compound; space group; system; method; remark; result; expt.
tetragonal Na3PS4; P-421c; -; revTPSS; -; calculated Eg 2.45 eV; band gap = 4.05 eV (powder, UV-vis diffuse reflectance)
HgInGaTe4; I-4, No. 82; -; PET-OMAD-S (machine-learned potential); -; "transverse sound velocity vt of the polycrystalline aggregate 1.506 km/s; θD from elastic constants 156.7 K"; -
w-BN(11-20) surface; P63mc, No. 186; film 10.2 angstroms in thickness; non-SCC DFTB+LJ (tight binding); -; calculated minimum direct band gap 4.720 eV; BN (hexagonal (h-BN), P63/mmc): smallest direct gap = 6.45 eV (film, doped, 300 K, photocurrent excitation spectroscopy)
YSc2Al2N5; R3m, No. 160; Hf replacing Sc (site 2 of 2), 1-in-8 replacement; PBE; -; calculated HOMO-LUMO energy gap ΔEHL 0.000 eV; -
MgCdZnCuO4; Pm; -; LDA; -; "mean density of states in a window of roughly ±0.4 eV centred on EF 0.378 states/eV per atom; spin polarization around the Fermi energy -48.96 %; largest atomic spin magnetic moment 0.532 μB"; -
InGaAlAs3; Imm2; (010) surface, 8.2 Å film; PBEsol+D3; -; calculated minimum direct band gap 1.169 eV; -
PtNiGe2; P21/m, No. 11; -; PBEsol; -; volume 14.7 A^3/atom; -
ordered Sn0.2Ge0.8S0.2Te0.8; Cm, No. 8; -; GLLB-SC; -; calculated Eg 0.69 eV; -
ordered Mg0.5Cd0.5Te; P3m1, No. 156; Bi replacing Te (next to 3 Cd and 1 Mg), 1-in-18 replacement; LDA; doubtful; "net spin magnetization integrated over the cell 0.445 μB; largest atomic spin magnetic moment 0.073 μB"; -
AgCuAl2; R3m; (11-20) surface, 8.6 Å film; PBE; -; work function Φ 4.07 eV; -
ordered AlIn0.5Ga0.5O3(10-10) surface; P-3m1, No. 164; film 10.9 angstroms in thickness; HSE06@PBE; -; calculated Eg 3.38 eV; -
Zn2AsBr; R3m, No. 160; -; PBEsol+D3(BJ); -; volume 23.8 A^3/atom; -